DFT results

According to PBEsol, a neutral vacant iron site in Fe1 H6 Sr2 [No. 225] (36-atom supercell, referenced to the pure elements) (remark: doubtful: it includes the strain energy of another functional's geometry) has a formation energy of 4.31 eV. According to revPBE, c-BP (110) (thickness t = 4.8 Å) has a work function of 5.76 eV. According to WC, a sheet of Mo1 Se1 Te1 [No. 160] (4L) (remark: doubtful) has an ionization energy of 3.50 eV. According to PBE, substitutional tin on the indium site in zinc blende InP [No. 216] (6.25% Sn doping) has a lattice constant a of 5.978 Å, a mean distance from the doped site to its 4 nearest neighbours of 2.623 Å and a change in volume per atom of 0.997 %. At the PBE level, C4 Si2 Ta3 Ti3 [No. 156] shows a density of states within about 0.4 eV of the Fermi level of 0.368 states/eV per atom. According to LDA, the (001) surface of Ti2VC3 [Immm] (18.0 Å film) (remark: doubtful: it includes the strain energy of another functional's geometry) has a surface energy of 4.09 J/m². At the PBEsol level, NaCl-type LaS (001) (thickness t = 11.6 Å) shows a mean distance to the nearest neighbour of 2.834 Å, a distance between the film's outermost nuclei of 8.896 Å and a shortest distance between two atoms of 2.771 Å. At the PBEsol level, Mn1 P1 [No. 62] shows a volume of 11.1 Å³ per atom. Experiment gives it a volume of 12.34 Å³/atom (diffraction).